Calculated properties

HSE06 gives L10 FeNi (-3% uniaxial strain along [100]) a magnetic moment per atom of 2.05 μB per atom. Experiment gives unstrained Fe0.5Ni0.5 (alloy, Fm-3m) a saturation moment per atom of 1.69 μB (experimental value quoted from Swartzendruber et al.).

HSE06 gives cubic perovskite FeBaO$_{3}$ (+1.2% biaxial strain in the (111) plane) a magnetic moment per atom of 0.80 μB per atom. As measured, unstrained FeBaO3 (cubic perovskite, Pm-3m) has a saturation moment per atom of 0.7 μB (powder, in a saturating field, magnetisation).

rSCAN gives Co$_{3}$TiB in #221 (on the lattice of ZrCo3B) a magnetic moment per atom of 0.58 μB per atom.

HISS gives VHfSi$_{2}$O$_{7}$ in #5 a magnetic moment per atom of 0.27 μB per atom.

v2-sregTM predicts that defect chalcopyrite Ga$_{2}$MnSe$_{4}$ (-3.6% biaxial strain in the (001) plane, other dimensions held) has a magnetic moment per atom of 0.71 μB per atom.

r²SCAN predicts that NiVC in #189 has a magnetic moment per atom of 0.19 μB per atom.

optB88-vdW gives IrMn in #51 a magnetic moment per atom of 0.00 μB per atom.

AM05 gives FeC$_{2}$ in #58 (on the lattice of FeN2) a magnetic moment per atom of 0.12 μB per atom.

TASK predicts that VSnTe$_{4}$ in #187 has a magnetic moment per atom of 0.17 μB per atom.

LDA (VWN) gives FeMn$_{2}$Ti$_{3}$ in #123 a magnetic moment per atom of 0.00 μB per atom.

rVV10 predicts that MnPd3 in R-3m has a magnetic moment per atom of 1.14 μB per atom.

HSE06 predicts that ZrFe4Au in F-43m (-1% biaxial strain in the (001) plane) has a magnetic moment per atom of 1.68 μB per atom.